Computed values

chromite (FeCr2O4) by optB88-vdW -> atomic volume 10.4 Å3/atom; vs observed: volume = 10.50 Å³/atom (diffraction)
gadolinium aluminate perovskite (Pnma) by PBEsol -> theoretical bandgap 3.49 eV; vs observed: optical gap = 7.08 eV (host exciton energy)
chalcocyanite (copper sulphate) by r²SCAN+D3 -> E_form -1.23 eV per atom; vs observed: formation enthalpy = -184.36 kcal/mol (chalcocyanite)
Na2ZnSn2S6 (Fdd2) by HSEsol -> atomic volume 25.1 Å3/atom; vs observed: volume = 25.28 Å³/atom (293 K, diffraction)